Computed values

compound; space group; case; method; remark; result; measured
SnSiC; No. 164; -3% uniaxial strain along [1-100]; r²SCAN; -; volume per atom 17.5 Å³ per atom; -
Ti4NiAg; No. 123; -; EAM (force field); -; volume per atom 16.7 Å³ per atom; -
MgRuZn; No. 74; -; GGA-PBEsol; -; "average DOS within approximately ±0.2 eV of the Fermi level 0.489 states/eV per atom; arithmetic mean of the Voigt and Reuss shear moduli 59.13 GPa; Young's modulus (Voigt–Reuss–Hill average) 154.1 GPa; isotropically averaged Drude plasma energy 5.183 eV; product of resistivity and electron mean free path, averaged over directions 11.10 10⁻¹⁶ Ω m²; isotropic Poisson ratio (VRH) 0.303"; -
Ru2CoAl3; No. 164; -; r²SCAN; -; theoretical band-gap energy 0.00 eV; -
In4Sb3N; No. 215; -; HSE; -; average DOS within approximately ±0.4 eV of the Fermi level 0.273 states/eV per atom; -
AgHg2BSe2S2; No. 31; -; SevenNet-l3i5 (machine-learned potential); -; lowest zone-center optical phonon frequency (negative if imaginary) 18.26 cm-1; -
SrAl2As2; P63/mmc; -; r2SCAN0; -; theoretical direct band gap 2.251 eV; -
ScCuSi; No. 194; +0.8% biaxial strain in the (0001) plane; HSE; -; volume per atom 16.1 Å³ per atom; -
ZnPbBi2; No. 122; -; HISS; -; theoretical band-gap energy 0.00 eV; -
Ru2PtNi; No. 47; -; DFT-LDA; doubtful: it includes the strain energy of another functional's geometry; enthalpy of formation 0.12 eV per atom; -
VPt3; Pm-3m; +2% uniaxial strain along [111], other dimensions held; HSE; doubtful; magnetic moment per atom 0.32 μ_B/atom; unstrained VPt3 (Pm-3m): saturation moment per atom = 0.025 μB (4.2 K, high-field magnetization to 150 kOe)
MgZn2S2Te; No. 44; -2.4% uniaxial strain along [100]; GGA-PBEsol; without LO-TO splitting; highest-frequency Γ mode without LO–TO splitting 348 cm-1; -
L12 trinickel silicide; -; +1% uniaxial strain along [110]; HSE03; without LO-TO splitting; highest-frequency Γ mode without LO–TO splitting 331 cm-1; -
Ta2Al3; No. 83; -; r²SCAN; -; room-temperature resistivity 24.6 uOhm cm; -
LuScO2S; P4mm; -; r²SCAN; without LO-TO splitting; highest-frequency Γ mode without LO–TO splitting 598 cm-1; -
SnSiO4; No. 13; -; HSE; -; theoretical band-gap energy 4.56 eV; -
ZrCuAl; No. 194; on the lattice of TiCuAl; r²SCAN; doubtful; "ρab (phonon-limited, 300 K) 115.3 uOhm cm; phonon-limited resistivity along the c axis at 300 K 16.80 uOhm cm; λ 0.916; mean free path of electrons at 300 K 2.304 nm"; -
Sr2ZnAl7; P-4m2; -; SevenNet-0 (machine-learned potential); -; incompressibility 50 GPa; -
BaCa4Cd; No. 123; -3% biaxial strain in the (001) plane; r²SCAN; -; "average DOS within approximately ±0.2 eV of the Fermi level 1.210 states/eV per atom; average in-plane normal stress (+ tensile, − compressive) -0.488 GPa"; -
scandium vanadate (ScVO4); No. 13; -; GGA-PBEsol; doubtful; static relative permittivity 42.7; -
Ta2HfAl9; No. 69; -; r²SCAN; -; "λ 0.165; mean free path of electrons at 300 K 16.43 nm"; -
AgMn2InTe4; No. 121; +0.75% biaxial strain in the (001) plane; mBJ; -; theoretical band-gap energy 1.62 eV; -
Hf3Au2; No. 139; -; GGA-PBEsol; -; volume per atom 19.4 Å³ per atom; -
antiperovskite Lu3AlC; -; -; r²SCAN; -; theoretical band-gap energy 0.00 eV; -